DFT results

## orthorhombic palladium disulfide (PdS2) [Pbca], V(Pd)^×, 24 atoms per supercell
DFT (LDA) results
remark: doubtful: the average over energy may be far from the value at the Fermi level itself, and can even change the other way
electronic DOS in a window of about ±0.4 eV centered on the Fermi energy: 0.267 states/eV per atom

## hexagonal tantalum tungsten telluride TaWTe4 [P-6m2], V(Te)^× (next to 3 W), 24 atoms per supercell
rev-vdW-DF2 results
remark: doubtful
electronic DOS in a window of about ±0.4 eV centered on the Fermi energy: 0.533 states/eV per atom

## hexagonal barium aluminum germanide BaAlGe [P-6m2], H(i)^×, 24 atoms per supercell
DFT-PBEsol results
electronic DOS in a window of about ±0.4 eV centered on the Fermi energy: 0.440 states/eV per atom

## trigonal selenium (Se) [P3_121], V(Se)^×, in-plane strain: -0.8% biaxial, plane: (0001), cell size: 27 atoms, μi = μi(pure element)
SCAN results
remark: doubtful: it includes the strain energy of another functional's geometry
defect formation energy: 1.15 eV

## orthorhombic tridymite (SiO2) [C2221]
non-SCC DFTB (tight binding) results
cell volume per atom: 13.9 A^3/atom
measured: volume = 15.08 Å³/atom (diffraction)

## monoclinic ordered TiNb0.5Ta0.5Al4 [Cm]
DFT-r2SCAN results
electronic DOS in a window of about ±0.4 eV centered on the Fermi energy: 0.396 states/eV per atom

## orthorhombic PdPtSiGe [Pmc2_1]
DFT-PBE results
remark: doubtful: it includes the strain energy of another functional's geometry
formation energy referenced to the Pmc21 phases of PdPtGe2 and PdPtSi2: 6.930 meV atom⁻¹

## monoclinic yttrium niobate (YNbO4) [P2_1], (100)-oriented surface, film 15.6 angstroms in thickness
DFT-PBE results
⟨dNN⟩: 2.002 Å
geometric slab thickness excluding atomic radii: 14.91 Å
smallest interatomic separation: 1.825 Å

## triclinic NbSeSBr2 [P-1], free-standing 2D crystal, 1 ML
DFT (LDA) results
calculated bandgap: 1.43 eV

## trigonal hafnium molybdenum carbide HfMoC [P31m], Si(C) (site 1 of 2), 1-in-9 replacement
DFT-PBE results
electronic DOS in a window of about ±0.4 eV centered on the Fermi energy: 0.579 states/eV per atom

## hexagonal indium gallium oxide InGaO3 [P6_3/mmc], Ge(Ga), 25% Ge substitution
DFT-PBE results
lattice parameter a: 3.395 Å
cell parameter along the c axis: 12.24 Å
average distance from the impurity site to the 5 nearest atoms: 1.973 Å
relative change in volume per atom: 1.719 %

## tetragonal beryllium zinc selenide BeZn4Se5 [I-4m2], (100)-oriented surface, film 7.9 angstroms in thickness
DFT-PBE results
E_surf: 0.32 J/m2

## trigonal magnesium aluminum silicide MgAl2Si2 [P-3m1], (11-20)-oriented surface, film 4.1 angstroms in thickness
DFT (LDA) results
VBM depth below vacuum: 4.66 eV

## monoclinic tantalum vanadium oxide TaVO5 [P2_1/m], (010)-oriented surface, film 7.5 angstroms in thickness
DFT-r2SCAN results
E_surf: 0.65 J/m2

## rhombohedral ordered In0.5Al1.5O3 [R3], Al(In)^×, relative to the pure elements, supercell of 40 atoms
SevenNet-l3i5 (machine-learned potential) results
defect formation energy: -3.50 eV

## rhombohedral GeSb2SeTe3 [R3m], V(Te)^× (next to 6 Sb), biaxial ε∥ = -1.5%, (0001) plane in the ordered lattice's basis, cell size 28 atoms, μi at pure-element values
DFT (LDA) results
remark: doubtful: it includes the strain energy of another functional's geometry
defect formation energy: 1.94 eV

## cubic Ag-Sn compound AgSn2 [Fm-3m], Ga(Sn), 1-in-16 replacement
r2SCAN+D3(BJ)+SOC results
remark: doubtful: it includes the strain energy of another functional's geometry
substitutional energy: 0.08 eV

## face-centered cubic cobalt
revPBE results
electronic DOS in a window of about ±0.2 eV centered on the Fermi energy: 1.166 states/eV per atom
average band velocity magnitude at EF: 3.753 10⁵ m/s
spin polarization near the Fermi level: -73.72 %
largest single-site spin moment (m_max): 1.646 μ_B
measured: Co (cubic close-packed (fcc), nanocrystalline, Fm-3m): ordered moment = 1.8 μB (film, 21.6 nm, for Co, 300 K, SQUID magnetometry)

## trigonal Al3PAs2 [P3m1], (11-20)-oriented surface, film 6.0 angstroms in thickness
HSEsol results
electron affinity (EA): 4.92 eV

## triclinic Cu2ZnSnSSe3 [P1]
rev-vdW-DF2 results
cell volume per atom: 23.1 A^3/atom

## orthorhombic titanium tin sulfide TiSnS4 [Imma], (110)-oriented surface, film 5.0 angstroms in thickness
DFT-HSE06 results
calculated Eg (direct): 1.601 eV

## trigonal indium gallium aluminum nitride InGa2Al3N6 [P3m1], Cd(Ga) (site 1 of 2), 1-in-6 replacement
DFT-PBEsol results
remark: doubtful
net spin magnetisation per cell: 0.247 μ_B
largest single-site spin moment (m_max): 0.044 μ_B

## titania (TiO2), (001) slab, roughly 14 Å in thickness, outermost O sites occupied by Se
DFT-HSE06 results
electron affinity (EA): 4.61 eV

## tetragonal Mg3H2Cl4 [I4/mmm]
DFT-PBEsol results
E_form: -1.20 eV/atom

## monoclinic ordered Mg0.5Cd0.5ZnSnO4 [C2/m]
DFT-PBEsol results
E_form: -1.61 eV/atom

## orthorhombic disilicon dinitride oxide (Si2N2O) [Cmc2_1], (010)-oriented surface, film 8.3 angstroms in thickness
DFT-HSE06 results
calculated Eg (direct): 4.563 eV

## hexagonal Ti4InC2Sb [P-6m2], Ti(Sb)^×, relative to the pure elements, supercell of 32 atoms
RPBE results
remark: doubtful: it includes the strain energy of another functional's geometry
defect formation energy: 0.45 eV

## Y2GaSn2As [Amm2], (010) surface, 8.8 Å film
DFT-PBE results
⟨dNN⟩: 3.000 Å
geometric slab thickness excluding atomic radii: 6.811 Å
smallest interatomic separation: 2.910 Å

## tetragonal In3P2Sb [I-4m2], (100)-oriented surface, film 6.5 angstroms in thickness
DFT-HSE06 results
electron affinity (EA): 4.38 eV

## rhombohedral lanthanum oxyfluoride, (11-20)-oriented surface, film 4.0 angstroms in thickness
DFT-PBE results
VBM depth below vacuum: 4.96 eV

## trigonal tellurium, (0001)-oriented surface, film 11.9 angstroms in thickness
r2SCAN+rVV10 results
electron affinity (EA): 5.00 eV
measured: Te (P3121): electron affinity = 4.6 eV

## cubic cesium rubidium palladium chloride CsRbPdCl6 [F-43m], V(Rb)^×, 36 atoms per supercell
DFT-PBEsol results
largest single-site spin moment (m_max): 0.022 μ_B